Computed values

In experiments on SnS (Pnma), the volume is 24.19 Å³/atom (diffraction). With DFT (PBEsol), we obtain for SnS in Pnma a mean atomic volume of 23.5 Å^3/atom. Calculations on the (1 0 0) surface of NiPtGe2 in Pmn21 (7.2 Å thick) with DFT (r2SCAN) yield a surface energy γ of 1.39 J/m^2. Calculations on I(Te) in MoPtSe3Te in P3m1 (1 of 4 replaced) with PET-MAD-S 1.6 (machine-learned potential) (remark: doubtful: it includes the strain energy of another functional's geometry) yield an energy of substitution of 0.87 eV. With MACE-MPA-0 (machine-learned potential), we obtain for NbTaScYO8 in P2 a shear sound speed (polycrystalline) of 2.825 km s⁻¹ and a Debye temperature from elastic wave velocities of 405.7 K. In the lab, InSe (phase not stated) shows a formation enthalpy of -118 kJ/mol (powder, 298.15 K, uncertainty 13 kJ/mol, auxiliary data not documented, oxygen combustion calorimetry). Calculations on epsilon-InSe in P-6m2 with DFT (LDA) (remark: doubtful: it includes the strain energy of another functional's geometry) yield a formation energy per atom of -0.47 eV/atom. Calculations on the (0 1 0) surface of Bi3SbSe3Te3 in Cm (8.5 Å thick) with DFT (PBE) yield an EA of 3.81 eV. When Ru (P63/mmc) is measured, the work function is 5.52 eV ((001) face, macroscopic work function). With DFT (PBEsol), we obtain for the (001) surface of Ru in Fm-3m (9.5 Å film) a work function Φ of 5.08 eV. Calculations on a sheet of β-GaS in P63/mmc (2 layers) with optB88-vdW yield an EA of 3.89 eV. Calculations on the (0 0 1) surface of NbTi2N3 in I4/mmm (12.8 Å thick) with DFT (r2SCAN) yield a work function Φ of 3.06 eV. With DFT (r2SCAN), we obtain for the (0 0 1) surface of fcc Ir in Fm-3m (3.8 Å thick) a surface energy γ of 3.13 J/m^2. With SevenNet-0 (machine-learned potential), we obtain for NbAlSr2O6 in P4/mmm a mean atomic volume of 12.5 Å^3/atom. Experimentally, ZnTe (F-43m) has an ionisation energy of 5.79 eV. Calculations on the (10-10) surface of wurtzite ZnTe in P63mc (15.1 Å film) with PBE0@PBE yield an ionization energy of 6.09 eV. Measurements on AgCaAs (P-62m) find a volume of 21.32 Å³/atom (diffraction). With PET-MAD-S 1.6 (machine-learned potential), we obtain for AgCaAs in P-62m a mean atomic volume of 21.3 Å^3/atom. With rev-vdW-DF2, we obtain for SnSTe in P3m1 a mean atomic volume of 27.0 Å^3/atom. Calculations on V(Al)⁰ (site 2 of 2) in SnAl3 in I4/mmm (supercell size: 32 atoms, chemical potential limit: Al-rich) with PET-MAD-S 1.6 (machine-learned potential) yield a defect formation enthalpy ΔHf of -0.05 eV. In experiments on Co3LuB2 (P6/mmm), the volume is 10.77 Å³/atom (diffraction). Calculations on Co3LuB2 in P6/mmm with DFT (r2SCAN) yield a mean atomic volume of 10.4 Å^3/atom.